Calculated properties

[r2SCAN+rVV10] 2H-VSe2 [P63/mmc]: volume = 20.6 Å³/atom
[PET-OMat-S (machine-learned potential)] LaCu4In [F-43m], -2% biaxial strain in the (001) plane: volume = 16.7 Å³/atom
[r2SCAN+D3(BJ)] ZnInGaS4 [I-4]: volume = 22.0 Å³/atom
[SevenNet-l3i5 (machine-learned potential)] PdTi2W [Immm, #71]: volume = 15.7 Å³/atom
[PET-OMat-S (machine-learned potential)] corundum vanadium sesquioxide, +1% equibiaxial strain in (11-20) (remark: doubtful: it relaxed to a cell whose proportions differ from the given one's by over 8%): volume = 10.8 Å³/atom; vs expt.: unstrained V2O3 (R-3c): volume = 9.86 Å³/atom (diffraction)
[mBEEF] O6Pb2SnTi [P4mm, #99]: volume = 13.2 Å³/atom
[DFT-r2SCAN] Mg3Y6Cu2Ni [Cmmm], +0.5% biaxial strain in the (010) plane: volume = 24.3 Å³/atom
[SevenNet-0 (machine-learned potential)] Al2As5Ga2In [I-4m2, #119], [110] axis strained uniaxially by -1.5%: volume = 24.6 Å³/atom